Computed values

PBE gives Hg1 Ni1 Zn2 (P4/mmm) a DOS near E_F (about ±0.2 eV) of 0.364 states/eV per atom.
HSE03 gives C1 N5 Ta7 W1 (Amm2) a calculated VBM–CBM gap of 0.00 eV.
HSE06 predicts that Ga2 N1 P1 (P-4m2) has a calculated smallest direct gap of 0.308 eV.
rVV10 gives Au3 Co2 In3 (P3m1) (ε_[0001] = +3%, uniaxial) (remark: doubtful) a strain energy of 0.784 meV atom⁻¹.
r2SCAN predicts that Pb3 S2 Se2 Zn1 (Cm) has a conduction-band effective mass of 0.37 m_e.
PBE gives Ge2 Li1 Na1 (C2) a ΔE_f of -0.07 eV per atom.
rSCAN predicts that a sheet of Bi1 Sb1 Se1 Te2 (biaxial strain ε_∥ = +4%) has a hole effective mass (harmonic mean over directions) of 0.634 m_e.
PBE0@PBE gives Ag1 B2 H8 K1 (P3m1) a calculated smallest direct gap of 5.348 eV.
PBE gives CuAu-ordered InGaP2 (P-4m2) a mean atomic volume of 23.8 Å³ per atom.
SevenNet-0 (machine-learned potential) predicts that PdIrGeSi (Pm) has a bulk elastic modulus of 140 GPa.
PBEsol predicts that In4P2BiSb (Cm) has a mean atomic volume of 30.6 Å³ per atom.
PBE gives Hf1 S6 Zr2 (P-3m1) (at 2 gigapascals) a mean atomic volume of 18.9 Å³ per atom.
MACE-MPA-0 (machine-learned potential) predicts that LiAsO2 (R-3m) has a G_H of 19.72 GPa, a polycrystalline Young's modulus (Hill) of 54.07 GPa, a second-order elastic constant C11 of 124.1 GPa, a second-order elastic constant C12 of 58.08 GPa, a second-order elastic constant C13 of 41.30 GPa and a second-order elastic constant C33 of 104.7 GPa.
PBE+D3(BJ) gives I1 P1 W1 (P-6m2) (at 2 gigapascals) a DOS near E_F (about ±0.2 eV) of 0.509 states/eV per atom.
PBEsol gives half-Heusler NiMnSb (F-43m) (at 15 gigapascals) a lattice constant a of 5.639 angstrom, a ρ_calc of 8.720 g/cm³, a mean nearest-neighbour distance of 2.442 angstrom, a minimum first-shell distance around Mn of 2.442 angstrom, a first-shell Mn bond distance (max.) of 2.442 angstrom and a dilatation ΔV/V of -9.025 %. Measurements on NiMnSb (MgAgAs type, F-43m) at ambient pressure find a = 5.915 Å. Measurements on NiMnSb (C1_b half-Heusler, F-43m) at ambient pressure find a density of 7530 kg/m³, or 7.53 g/cm³.
LDA predicts that Al2 As1 Sb1 (R3m) (+1% equibiaxial strain in (0001)) has a calculated VBM–CBM gap of 0.35 eV.
MACE-MPA-0 (machine-learned potential) gives Al1 Ga2 Gd1 O6 (R3) a bulk elastic modulus of 163 GPa.
GFN1-xTB (tight binding) predicts that 2H-WSe2 (P63/mmc) has a mean atomic volume of 18.9 Å³ per atom. In the lab, it shows a volume of 20.26 Å³/atom (diffraction).
PBEsol gives N3 Nb2 Si1 (P-3m1) (-3.6% (0001) biaxial strain, out-of-plane dimension fixed) a calculated VBM–CBM gap of 0.00 eV.
PBEsol gives a sheet of arsenic(III) selenide (at the lattice parameters of As2S3) a conduction-band effective mass of 0.92 m_e.
r2SCAN gives silver bismuth sulphide (R-3m) a mean atomic volume of 22.2 Å³ per atom. Measurements on AgBiS2 (P-3m1) find a volume of 22.79 Å³/atom (diffraction).
PET-OMat-S (machine-learned potential) predicts that Fe2 Ni1 Pd1 (P3m1) has a mean atomic volume of 12.6 Å³ per atom.
PET-MAD-S 1.6 (machine-learned potential) gives TaNbSb2O10 (Pm) (+1.2% biaxial strain in the (001) plane) a mean atomic volume of 13.9 Å³ per atom.
PBE gives YAP (yttrium monoaluminate) (remark: doubtful) an energy relative to the Pm-3m phase of -133.5 meV atom⁻¹.
PBEsol gives Al2 Re1 (P-3m1) a ΔE_f of -0.12 eV per atom.
GFN1-xTB (tight binding) gives wurtzite germanium carbide (P63mc) (wurtzite input cell) an energy relative to the P63mc phase of 5.30 meV atom⁻¹.
PBE gives NaCl-type scandium monoselenide a second-order elastic constant C44 of 21.75 GPa, a Poisson's ratio ν_H in the Hill approximation of 0.295, an isotropic aggregate V_P of 5.181 km/s, a shear sound speed (polycrystalline) of 2.795 km/s and an elastic-constant Debye temperature T_D of 338.9 K.
MACE-MPA-0 (machine-learned potential) gives antifluorite dipotassium telluride (-0.5% equibiaxial strain in (110)) a mean atomic volume of 46.1 Å³ per atom. Measurements on unstrained K2Te (Fm-3m) find a volume of 45.15 Å³/atom (diffraction).
PET-MAD-S 1.6 (machine-learned potential) gives C1 Hf1 N3 Ti3 (R3m) a ΔE_f of -1.76 eV per atom.
PBEsol gives matlockite-type BaFI (P4/nmm) a ΔE_f of -3.01 eV per atom.
PET-OMAD-S (machine-learned potential) gives Lu1 N2 (Fm-3m) a mean atomic volume of 12.0 Å³ per atom.
EAM (force field) predicts that Ag1 Al3 (C2/m) has a mean atomic volume of 16.7 Å³ per atom.